DFT results

r²SCAN+rVV10 predicts that triclinic (NH4)2Zn2P6O18·8H2O (P-1) has a volume of 9 Å³/atom. In experiments on it, the volume is 9.66 Å³/atom (diffraction).
PBE gives tetragonal CsRu2S2 (001) (I4/mmm) an E_surf of 0.2 J/m^2.